First-principles data

DFT (PBE) predicts that rutile titanium dioxide (P4₂/mnm, no. 136) (at 2.5 GPa) has a lowest zone-center optical phonon frequency (negative if imaginary) of -40.88 cm^-1, an average electronic part of the relative permittivity of 7.914 and a directionally averaged long-wavelength refractive index of 2.813. In experiments on TiO2 (P42/mnm) at ambient pressure, the electronic permittivity is 6.34 (average over crystal directions). In experiments on TiO2 (rutile, P42/mnm) at ambient pressure, the refractive index is 2.7 (visible).
rev-vdW-DF2 gives Pb₂CdBr₆ (P3m1, no. 156) a lowest zone-center optical phonon frequency (negative if imaginary) of 13.45 cm^-1.